First-principles data

compound	symmetry	case	expt.	theory	result
4H-Ge	P63/mmc	+2% biaxial strain in the (0001) plane	unstrained Ge (4-layer polytype, P63/mmc): a = 3.99, c = 13.107 Å (powder X-ray diffraction refinement); unstrained Ge (fcc, Fd-3m): density = 5.32 g/cm³ (293 K)	DFT-PBEsol	a-axis length 4.098 Å; c-axis lattice parameter 13.06 Å; density 5.082 g cm⁻³; mean nearest-neighbour distance 2.474 Å; shortest Ge nearest-neighbour distance 2.460 Å; d$_{max}$ from Ge to its first coordination shell 2.494 Å
tetragonal Al2 Ir1	P4/mmm, No. 123	biaxial ε$_{∥}$ = +2%, (001) plane	-	DFT-PBE	a-axis length 4.376 Å; c-axis lattice parameter 2.796 Å; density 7.636 g cm⁻³; mean nearest-neighbour distance 2.596 Å; shortest Ir nearest-neighbour distance 2.596 Å; d$_{max}$ from Ir to its first coordination shell 2.796 Å
Mg2Mn3AlSe8	R-3m	-	-	DFT-PBEsol	a-axis length 7.562 Å; c-axis lattice parameter 18.56 Å; density 4.727 g cm⁻³; mean nearest-neighbour distance 2.543 Å
ZrVPt2Si2	Pmn21	spins ferromagnetic	-	DFT-PBE	a-axis length 3.882 Å; length of lattice vector b 6.435 Å; c-axis lattice parameter 7.438 Å; density 10.52 g cm⁻³; mean nearest-neighbour distance 2.507 Å
monoclinic Br1 Cl1 Pt1	Cc, No. 9	biaxial ε$_{∥}$ = +0.5%, (010) plane	-	rev-vdW-DF2	a-axis length 12.23 Å; length of lattice vector b 3.743 Å; c-axis lattice parameter 6.863 Å; density 6.775 g cm⁻³; mean nearest-neighbour distance 2.375 Å; shortest Br nearest-neighbour distance 2.438 Å
delta′-Ti$_{2}$N	-	biaxial ε$_{∥}$ = +0.8%, (001) plane	unstrained Ti2N (P42/mnm): density = 4.913 g/cm³ (X-ray density); unstrained Ti2N (delta', ThSi2 type, I41/amd): a = 4.198, c = 8.591 Å (298 K, composition about 38 at.% N)	DFT-PBE	a-axis length 4.182 Å; c-axis lattice parameter 8.832 Å; density 4.720 g cm⁻³; mean nearest-neighbour distance 2.045 Å; shortest N nearest-neighbour distance 2.045 Å; d$_{max}$ from N to its first coordination shell 2.097 Å
Ag2Tl2AsCl	Pmn21	+1% uniaxial strain along [001]	-	DFT-PBE	a-axis length 4.509 Å; length of lattice vector b 9.219 Å; c-axis lattice parameter 8.374 Å; density 7.011 g cm⁻³; mean nearest-neighbour distance 2.692 Å; shortest Ag nearest-neighbour distance 2.436 Å
monoclinic Mo1 Si6 W2	C2/m, No. 12	biaxial ε$_{∥}$ = -1%, (010) plane	-	DFT-r2SCAN	a-axis length 8.359 Å; length of lattice vector b 3.223 Å; c-axis lattice parameter 9.535 Å; density 8.837 g cm⁻³; mean nearest-neighbour distance 2.566 Å; shortest Si nearest-neighbour distance 2.553 Å
monoclinic Ge1 Pt3 Si3 Zr1	Pm, No. 6	at p = 12 GPa	-	DFT-PBEsol	a-axis length 5.511 Å; length of lattice vector b 3.793 Å; c-axis lattice parameter 5.747 Å; density 11.76 g cm⁻³; mean nearest-neighbour distance 2.454 Å; shortest Ge nearest-neighbour distance 2.435 Å
Mo1 Re1 S4	-	isolated sheet	-	DFT-PBEsol	a-axis length 3.086 Å; length of lattice vector b 5.462 Å; mean nearest-neighbour distance 2.380 Å; distance between the outermost atomic planes 3.292 Å
monoclinic Hf1 Se2 Sn1 Te2	Pm, No. 6	biaxial ε$_{∥}$ = +2.4%, (100) plane	-	r2SCAN+D3(BJ)	a-axis length 6.436 Å; length of lattice vector b 3.923 Å; c-axis lattice parameter 7.152 Å; density 6.532 g cm⁻³; mean nearest-neighbour distance 2.753 Å; shortest Te nearest-neighbour distance 2.922 Å
triclinic F6 Rb2 Tl1 V1	P-1, No. 2	-	-	PBE+U	a-axis length 6.373 Å; length of lattice vector b 6.444 Å; c-axis lattice parameter 6.568 Å